Computed values

DFT (PBEsol) predicts that tetragonal NaK$_{2}$Br$_{3}$ (space group I4/mmm, No. 139) has a lowest zone-center optical phonon frequency (negative if imaginary) of 36.39 cm-1, an average ε$_{∞}$ of 2.711, a direction-averaged n(0) of 1.647 and a Δn (n$_{e}$ − n$_{o}$) of -0.002.
hybrid DFT (HSE06) predicts that rhombohedral BaSrLaRuO$_{6}$ (space group R3, No. 146) (uniaxial strain ∥ [11$\bar{2}$0]: -1.5%) (remark: not the ground state) has a maximum spin magnetic moment on a single atom of 1.885 μ_B, a strain energy E$_{s}$ of 0.482 meV atom⁻¹ and an applied uniaxial stress (σ > 0 for tension) of 0.033 GPa.
DFT (PBEsol) predicts that cubic NaLuRuH$_{6}$ (space group F$\bar{4}$3m, No. 216) has an atomic volume of 8.9 Å³/atom.
r2SCAN+SOC predicts that monoclinic PbO$_{2}$ (space group C2/m, No. 12) has an atomic volume of 14.7 Å³/atom. Experimentally, PbO2 (P42/mnm) has a volume of 13.88 Å³/atom (diffraction).